Computed values

- CSi5 (P-6m2), +1% isotropic strain within the (0001) plane: Tersoff (force field) mean atomic volume 16.6 Å³ per atom
- NbTaLi2O6 (C2), +2% strain applied along the [001] axis: DFT-PBEsol mean atomic volume 12.2 Å³ per atom
- MgSnSTe (R3m), -0.5% isotropic strain within the (0001) plane: r2SCAN+rVV10 mean atomic volume 25.4 Å³ per atom
- Li2SbNbO6 (R-3): MACE-MPA-0 (machine-learned potential) formation energy from the elements -2.22 eV/atom
- Al3GaEu (I-4m2): DFT-PBEsol largest atomic spin magnetic moment 6.543 Bohr magnetons
- In4Ag6AuNi (Cm), +1% isotropic strain within the (010) plane: DFT-PBEsol mean atomic volume 17.8 Å³ per atom
- Nb2CSi (R-3m): PET-OMAD-S (machine-learned potential) formation energy from the elements -0.52 eV/atom
- HZO (Pc): PBE0@PBE computed E_gap 6.68 eV
- Pt4SiGe3 (R3), on the lattice of Ni4SiGe3: r2SCAN+rVV10 Fermi-level density of states 0.215 states/eV per atom
- SiSn (R3m), -1.5% strain applied along the [11-20] axis: DFT-PBE computed E_gap 0.00 eV
- ScGe2SbTe5 (P3m1): GLLB-SC average electron effective mass 0.60 m0
- ZnMgO2 (R-3m), +1.2% strain applied along the [0001] axis: DFT (LDA) mh* (harmonic average over directions) 1.074 m0
- SnCsI2Br (Imma), Imma-ordered: DFT (r2SCAN) (remark: doubtful: it includes the strain energy of another functional's geometry) ΔE relative to the P4/mmm configuration 3.541 meV/atom
- HfTi3CrN5 (I4mm): PET-OMat-S (machine-learned potential) formation energy from the elements -1.51 eV/atom
- 8H-ZnS (P63mc), -1% uniaxial strain along [0001]: Stillinger-Weber (force field) mean atomic volume 19.7 Å³ per atom [lab value: unstrained ZnS (8-layer polytype, P63mc): volume = 19.71 Å³/atom (diffraction)]
- Hg2SSe (P4/mmm): r2SCAN+SOC (remark: doubtful: it includes the strain energy of another functional's geometry) formation energy from the elements -0.08 eV/atom
- NiPtSi2 (Pmn21): DFT (r2SCAN) formation energy from the elements -0.57 eV/atom
- Cu3Ir (Pmm2): MACE-MPA-0 (machine-learned potential) (remark: without LO-TO splitting) ω_max(Γ) 223 cm-1
- 4H-silicon carbide, +1.2% isotropic strain within the (0001) plane: DFT (r2SCAN) mean atomic volume 10.6 Å³ per atom [lab value: unstrained SiC (R3m): volume = 10.36 Å³/atom (diffraction)]
- MnFeGe2 (P21), -0.8% uniaxial strain along [100]: DFT (LDA) density of states within about 0.2 eV of the Fermi energy 0.888 states/eV per atom, DOS spin polarization near EF -44.95 %, largest atomic spin magnetic moment 1.831 Bohr magnetons
- AlGaAs2 (P3m1), +3.6% isotropic strain within the (0001) plane: DFT-PBEsol mh* (harmonic average over directions) 0.120 m0
- CrCuSO5 (C2/m): PBE+U mean atomic volume 12.6 Å³ per atom
- Al2TaTi (P3m1), +2.4% (0001) biaxial strain, out-of-plane dimension fixed: DFT-PBE (remark: doubtful: the average over energy may be far from the value at the Fermi level itself, and can even change the other way) density of states within about 0.4 eV of the Fermi energy 0.863 states/eV per atom
- HfCd3 (I4/mmm), on the lattice of HfAl3: DFT (r2SCAN) density of states within about 0.2 eV of the Fermi energy 0.570 states/eV per atom